1. PtPd$_2$Cs$_2$S$_4$ (Fmmm): r²SCAN (remark: doubtful: it includes the strain energy of another functional's geometry) ΔE$_f$ -0.91 eV/atom
2. BiSb3O4Br4, sheet: r²SCAN (remark: doubtful) CBM depth below vacuum 4.78 eV
3. low cristobalite (silicon(IV) oxide): Tersoff (force field) average volume per atom 15.3 Å^3/atom; vs lab value: volume 14.11 Å³/atom (10 K, diffraction)
4. VCsBr$_3$ (P6$_3$/mmc), (11$\bar{2}$0) slab, 14.9 Å thick layer: HSE (remark: not the ground state) max. atomic spin moment m$_s$ 2.549 μ_B